DFT results

crystal & symmetry & case & functional & volume [Å^3/atom] & measured \\
\hline
C14H24N2NiO15P4 & C2/c & at 4 GPa & rVV10 & 8.3 & C14H24N2NiO15P4 (C2/c) at ambient pressure: volume 9.56 Å³/atom (293 K, diffraction) \\
Pt$_2$NiSi$_3$ & R3m & ε$_{biax}$ = -3% in the (11$\bar{2}$0) plane & DFT-PBEsol & 15.0 & - \\
BaTa2O6 & C2/m & - & DFT-r2SCAN & 15.7 & - \\
Cd$_3$Zn$_2$Se$_3$Te$_2$ & Cm & uniaxial strain ε = -2.25% along [100] & PET-OMat-S (machine-learned potential) & 29.4 & - \\
K$_2$CuAuCl$_6$ & I4/mmm & - & PET-MAD-S 1.6 (machine-learned potential) & 25.7 & - \\
HfWZr2Si4 & Pmm2 & - & DFT-HSE06 & 17.2 & - \\
RuPt$_3$ & P4/nmm & at a pressure of 2.5 GPa & DFT-PBEsol & 14.5 & - \\
CaCu$_6$Ga$_2$ & P4/mmm & - & DFT-PBEsol & 14.6 & - \\
PdS & P63/mmc & +2% biaxial strain in the (0001) plane & DFT-r2SCAN & 16.6 & unstrained PdS (P42/m): volume 17.07 Å³/atom (diffraction) \\
MoPO5 & C2/c & - & DFT-r2SCAN & 12.3 & MoPO5 (Cc): volume 12.23 Å³/atom (300 K, diffraction) \\
Al$_4$SnC$_2$Se & P$\bar{6}$m2 & - & DFT-PBEsol & 14.0 & - \\
C10H8 & P21/c & at 1.5 GPa & rVV10 & 8.4 & C10H8 (P21/c) at ambient pressure: volume 9.51 Å³/atom (293 K, diffraction) \\
Ti$_3$MoAl$_2$ & P4/mmm & - & DFT-r2SCAN & 16.1 & - \\
NaGeBiTe$_3$ & P3m1 & - & DFT-r2SCAN & 31.0 & - \\
AgAlSe2 & Ama2 & - & DFT-r2SCAN & 24.8 & AgAlSe2 (I-42d): volume 23.83 Å³/atom (diffraction) \\
NbVB6 & Cm & - & SOGGA & 8.2 & - \\